First-principles data

Within HSE06+D3(BJ), monoclinic ordered SbN₂Se₁.₅S₀.₅ [Cm] is found to have a formation enthalpy of -0.06 eV atom⁻¹.
rhombohedral In₇P₅As₂ [R3m] was studied in DFT (r2SCAN), where its V/N equals 26.5 Å^3/atom.
Within r2SCANh, trigonal Al₃P₂As [P3m1] is found to have a theoretical smallest valence-to-conduction band gap at the same k-point of 3.434 eV.
Experiment gives GeO2 (amorphous, vitreous) a shear modulus of 18.1 GPa (298 K) and a Young's modulus of 43.3 GPa (298 K). Within DFT-PBEsol, alpha-cristobalite germanium dioxide is found to have a VRH shear modulus G of 23.80 GPa, a Young's modulus (Voigt–Reuss–Hill average) of 51.05 GPa, an elastic stiffness constant C11 of 46.11 GPa, an elastic stiffness constant C12 of 3.01 GPa, an elastic stiffness constant C13 of 10.26 GPa and an elastic stiffness constant C33 of 39.83 GPa.
In experiments on Sr2Sn (Pnma), the volume is 37.95 Å³/atom (diffraction). cubic Sr₂Sn [Fm3̄m] was studied in DFT-PBEsol, where its V/N equals 41.3 Å^3/atom.
In the lab, CdI2 (P-3m1) shows a band gap of 3.48 eV (an indirect gap, at 77 K, by optical absorption, on a single crystal). 2H-CdI2 [P-3m1] was studied in hybrid DFT (HSE06), where its theoretical band-gap energy equals 3.29 eV.
tetragonal Li₂MgSiSe₄ [I4̄] was studied in DFT (LDA), where its formation enthalpy equals -0.97 eV atom⁻¹.
orthorhombic Ag₂ZnGa [Cmmm] was studied in DFT-PBEsol, where its V/N equals 15.8 Å^3/atom.
Within LDA+U, AuCuGa2O4 [P-6m2] is found to have a V/N of 11.2 Å^3/atom.
monoclinic KAgZn₃S₂O₂ [Cm] was studied in SOGGA (remark: doubtful: it includes the strain energy of another functional's geometry), where its mixing enthalpy with respect to Cm KAgZn₃O₄ and Cm KAgZn₃S₄ equals 54.12 meV/atom.
rhombohedral YNaSTe [R3m] was studied in DFT-PBEsol, where its formation enthalpy equals -1.53 eV atom⁻¹.
monoclinic Ag₃Cd₂BiO₆ [C2/m] (-3% biaxial strain in the (010) plane) was studied in MACE-MPA-0 (machine-learned potential), where its strain energy Es equals 15.37 meV/atom and its average in-plane stress (tensile positive) equals -4.950 GPa.
Zr2TiSSe5 [Cm] (at 0.5 GPa) was studied in DFT (LDA), where its V/N equals 21.8 Å^3/atom.
Within WC, hexagonal MnCuGa [P6₃/mmc] (+2.4% biaxial strain in the (11-20) plane) is found to have a magnetic moment of 1.06 μB/atom.
Within PET-OMat-S (machine-learned potential), double perovskite Ba₂HoSbO₆ (-4.5% biaxial strain in the (001) plane) (remark: not the ground state) is found to have a V/N of 14.4 Å^3/atom.
Within DFT (LDA), MgSc2Hf [P4/mmm] is found to have a formation enthalpy of -0.04 eV atom⁻¹.
Within DFT-PBEsol, Ti4C2SnP [P-6m2] is found to have an elastic stiffness constant C33 of 320.6 GPa, an elastic stiffness constant C44 of 133.1 GPa, a Poisson's ratio νH in the Hill approximation of 0.216, a longitudinal wave speed cL in a polycrystal of 7.594 km/s, a S-wave velocity of the polycrystalline material of 4.570 km/s and a Debye temperature derived from elastic moduli of 633.6 K.
Within DFT-PBEsol, trigonal PNSe [P3₂] is found to have a V/N of 18.4 Å^3/atom.
Rh3In2S2 [R-3m] was studied in PET-OMAD-S (machine-learned potential), where its V/N equals 17.4 Å^3/atom.
Within DFT-PBEsol, Li4HgSb2 [R-3m] is found to have a formation enthalpy of -0.42 eV atom⁻¹.
Within DFT (r2SCAN), monoclinic ordered MgGe₂TeS₀.₅Se₁.₅ [Cm] is found to have a V/N of 24.0 Å^3/atom.
monoclinic BaSiSe₃ [C2/m] was studied in DFT (r2SCAN) (remark: without LO-TO splitting), where its highest-frequency Γ mode without LO–TO splitting equals 469 cm-1.
In the lab, unstrained ScCuO2 (3-layer polytype, R-3m) shows an optical gap of 3.88 eV (powder, UV-vis absorption spectra). Within hybrid DFT (HSE06), delafossite ScCuO₂ [R3̄m] (+1.5% biaxial strain in the (11-20) plane) is found to have a theoretical band-gap energy of 3.61 eV.
triclinic TiNi₂Al₉ [P1̄] was studied in hybrid DFT (HSE06) (remark: doubtful: the cell and its end members may not have kept one structure), where its mixing enthalpy with respect to C2/m NiAl₃ and C2/m TiAl₃ equals 60.28 meV/atom.